Computed values

crystal, space group, theory, remark, result, experiment
AuIn2, Fm-3m, PW91+SOC, -, mean atomic volume 24.8 Å^3/atom, volume 22.91 Å³/atom (diffraction)
beta-NiZn, Pm-3m, PBEsol, "doubtful: the average over energy may be far from the value at the Fermi level itself, and can even change the other way", N(E) within ~0.4 eV of EF 0.503 states/eV per atom, -